With SevenNet-l3i5 (machine-learned potential), we obtain for MoTeBr (space group #216) a wavenumber of the lowest-lying optical phonon at the Brillouin zone centre (negative if imaginary) of 11.55 cm-1.

Calculations on Pt3PdGeSi3 (space group Pm) (-0.8% biaxial strain in the (001) plane) with GGA-PBE yield a cell length a of 5.635 angstrom, a cell length b of 3.609 angstrom, a c-axis length of 6.120 angstrom, a ρ<sub>calc</sub> of 11.32 g/cc, an average nearest-neighbor distance ⟨d<sub>NN</sub>⟩ of 2.452 angstrom and a minimum first-shell coordination distance d<sub>min</sub> of Si of 2.425 angstrom.

Calculations on BaS (space group P63/mmc) with GGA-PBEsol yield a cell length a of 4.375 angstrom, a c-axis length of 7.683 angstrom, a ρ<sub>calc</sub> of 4.417 g/cc, an average nearest-neighbor distance ⟨d<sub>NN</sub>⟩ of 3.173 angstrom, a minimum first-shell coordination distance d<sub>min</sub> of S of 3.173 angstrom and a longest S–X distance (X = first-shell neighbor) of 3.173 angstrom. In experiments on BaS (Fm-3m), the density is 4.25 g/cm³ (given as specific gravity).

With SevenNet-0 (machine-learned potential), we obtain for IrCoNiSi<sub>6</sub> (space group #156) (remark: without LO-TO splitting) a highest optical phonon frequency at Γ of 378 cm-1.

Calculations on KCO<sub>2</sub> (space group #55) with PET-OMat-S (machine-learned potential) yield a volume per atom of 15.1 Å^3/atom. As measured, KCO2 (Pbam) has a volume of 14.35 Å³/atom (diffraction).

With revPBE, we obtain for YCuOS (space group Pmm2) (remark: doubtful: so small a gap may close between the k-points) a computed E<sub>gap</sub> of 0.05 eV.

Calculations on Ti<sub>3</sub>Pb (space group #194) (+2.4% biaxial strain in the (0001) plane) with SevenNet-0 (machine-learned potential) yield a total energy per atom referenced to zero strain of 7.832 meV/atom and an average in-plane normal stress (+ tensile, − compressive) of 2.689 GPa.

With PET-MAD-S 1.6 (machine-learned potential), we obtain for alpha-tantalum hemicarbide (space group #164) (-1.2% biaxial strain in the (0001) plane) a volume per atom of 13.6 Å^3/atom. Experimentally, unstrained Ta2C (P-3m1) has a volume of 13.77 Å³/atom (293 K, diffraction).